First-principles data

We ran PBE on AlH₃ (No. 167) and found that its cell volume per atom is 8.6 Å³ per atom. In the lab, AlH3 (Pnnm) shows a volume of 9.52 Å³/atom (293 K, diffraction).